First-principles data

* ordered BaSe$_{0.5}$S$_{0.5}$ [P4/mmm, no. 123], biaxially strained by +3.6% in the (001) plane: GGA-PBE theoretical smallest valence-to-conduction band gap at the same k-point 2.029 eV
* PbAl$_2$ZrO$_6$ [P4/mmm, no. 123]: HSE06@PBE theoretical smallest valence-to-conduction band gap at the same k-point 4.082 eV
* Mg$_4$As$_2$O$_9$ [P$\bar{3}$, no. 147], P = 2 GPa: r²SCAN theoretical smallest valence-to-conduction band gap at the same k-point 1.997 eV
* B$_6$N$_5$P [R32, no. 155]: HSE06@PBE theoretical smallest valence-to-conduction band gap at the same k-point 2.819 eV
* bismuth trioxide [Fd$\bar{3}$m, no. 227]: DFT-LDA theoretical smallest valence-to-conduction band gap at the same k-point 2.528 eV; vs lab value: Bi2O3 (β, tetragonal, P-421c): band gap 2.58 eV
* hexagonal cadmium selenide, biaxially strained by +0.75% in the (0001) plane: GGA-PBEsol theoretical smallest valence-to-conduction band gap at the same k-point 0.548 eV; vs lab value: unstrained CdSe (hexagonal, P63mc): band gap 1.8 eV
* ordered In$_{0.5}$Ga$_{0.5}$S [P$\bar{3}$m1, no. 164]: HSE06@PBE theoretical smallest valence-to-conduction band gap at the same k-point 1.690 eV
* GaAl$_2$PAs$_2$ [P3m1, no. 156]: revPBE theoretical smallest valence-to-conduction band gap at the same k-point 1.530 eV
* GeSc$_2$Te$_4$ [I$\bar{4}$m2, no. 119]: HSE theoretical smallest valence-to-conduction band gap at the same k-point 0.719 eV
* 2H-zinc(II) selenide: DFT-LDA theoretical smallest valence-to-conduction band gap at the same k-point 1.255 eV; vs lab value: band gap 2.8 eV (wurtzite, 0 K, direct)
* ordered W$_{0.25}$Mo$_{0.75}$S$_2$ [Cm, no. 8], +1.5% strain along the [001] axis, no transverse cell relaxation: HSE03 theoretical smallest valence-to-conduction band gap at the same k-point 1.827 eV
* wurtzite cadmium telluride [P6$_3$mc, no. 186]: GGA-PBEsol theoretical smallest valence-to-conduction band gap at the same k-point 0.677 eV; vs lab value: CdTe (P63mc): band gap 1.47 eV (film, UV-Vis absorption)